We ran MACE-MPA-0 (machine-learned potential) on ordered Al0.75In0.25P (P-43m, No. 215) (P-43m-type ordering) and found that its volume is 22 A^3/atom.
When WTiMo2Te8 (Cm, No. 8) (biaxially strained by +0.5% in the (100) plane) is calculated with rev-vdW-DF2, the volume is 26 A^3/atom.
When YPb3 (Pm-3m, No. 221) is calculated with r2SCAN+rVV10, the volume is 28 A^3/atom. In the lab, it shows a volume of 28.05 Å³/atom (diffraction).
We ran optB88-vdW on ordered Ge0.875Si0.125C (P3m1, No. 156) and found that its volume is 13 A^3/atom.